DFT results

Within DFT-LDA, CdHgTe2 (P3m1) (+1% biaxial strain in the (0001) plane) (remark: without LO-TO splitting) is found to have a maximum zone-center phonon frequency (no LO-TO splitting) of 148 1/cm. Cd2SSe (R3m) (-3% biaxial strain in the (0001) plane) was studied in SevenNet-l3i5+D3(BJ) (machine-learned potential) (remark: without LO-TO splitting), where its maximum zone-center phonon frequency (no LO-TO splitting) equals 274 1/cm. GeC (P6_3/mmc) (at 0.5 GPa) was studied in r2SCAN+D3(BJ) (remark: without LO-TO splitting), where its maximum zone-center phonon frequency (no LO-TO splitting) equals 873 1/cm. Within r²SCAN, Cd3ZnSe4 (Pm) (at 8 GPa) (remark: without LO-TO splitting) is found to have a maximum zone-center phonon frequency (no LO-TO splitting) of 255 1/cm. wurtzite AlN (P63mc) was studied in r²SCAN (remark: without LO-TO splitting), where its maximum zone-center phonon frequency (no LO-TO splitting) equals 739 1/cm. Measurements on AlN (F-43m) find a highest zone-centre phonon of 646 cm⁻¹ (film, infrared spectroscopic ellipsometry). Within PET-OMAD-S (machine-learned potential), SnTe2 (Fd-3m) (remark: without LO-TO splitting) is found to have a maximum zone-center phonon frequency (no LO-TO splitting) of 142 1/cm. Within MACE-MPA-0 (machine-learned potential), Sc2AuCdGe2 (Pmm2) (remark: without LO-TO splitting) is found to have a maximum zone-center phonon frequency (no LO-TO splitting) of 223 1/cm. Within GGA-PBE, alpha-quartz SiO2 (P3221) (-2.4% biaxial strain in the (0001) plane) (remark: without LO-TO splitting) is found to have a maximum zone-center phonon frequency (no LO-TO splitting) of 1132 1/cm. Measurements on unstrained SiO2 (P3221) find a highest zone-centre phonon of 1157 cm⁻¹ (1.5 K, infrared reflectivity fit). Within MACE-MPA-0 (machine-learned potential), NbSiAs (P4/nmm) (remark: without LO-TO splitting) is found to have a maximum zone-center phonon frequency (no LO-TO splitting) of 324 1/cm. TiPtS4 (P2/m) was studied in PET-OMAD-S+D3(BJ) (machine-learned potential) (remark: without LO-TO splitting), where its maximum zone-center phonon frequency (no LO-TO splitting) equals 374 1/cm. Within PW91, tetragonal LaC2 (I4/mmm) (remark: without LO-TO splitting) is found to have a maximum zone-center phonon frequency (no LO-TO splitting) of 1650 1/cm. PbRuN2 (R3m) was studied in rev-vdW-DF2 (remark: without LO-TO splitting), where its maximum zone-center phonon frequency (no LO-TO splitting) equals 568 1/cm. CuPt-ordered GaAlAs2 (R3m) (+3% uniaxial strain along [0001], other dimensions held) was studied in GFN1-xTB (tight binding) (remark: without LO-TO splitting), where its maximum zone-center phonon frequency (no LO-TO splitting) equals 307 1/cm. Within GGA-PBEsol, PbZrO3 (Pm-3m) (on the lattice of PbTiO3) (remark: without LO-TO splitting) is found to have a maximum zone-center phonon frequency (no LO-TO splitting) of 805 1/cm. LiNbCl6 (R-3) was studied in SevenNet-l3i5 (machine-learned potential) (remark: without LO-TO splitting), where its maximum zone-center phonon frequency (no LO-TO splitting) equals 350 1/cm. Within PET-OMat-S (machine-learned potential), TiMoCr2 (Fm-3m) (remark: without LO-TO splitting) is found to have a maximum zone-center phonon frequency (no LO-TO splitting) of 295 1/cm.